r2SCAN+rVV10 predicts that MgCd2P2 (P-3m1) has an average volume per atom of 20 Å³ per atom.
r2SCAN predicts that Sr2ScTaO6 (C2/m) has an average volume per atom of 13 Å³ per atom.
r2SCAN predicts that Ca4Ga3Al3O13 (P-43n) has an average volume per atom of 15 Å³ per atom.
In the lab, MgGeO3 (C2/c) shows a volume of 10.88 Å³/atom (293 K, diffraction). r2SCAN predicts that clinopyroxene MgGeO3 (C2/c) has an average volume per atom of 11 Å³ per atom.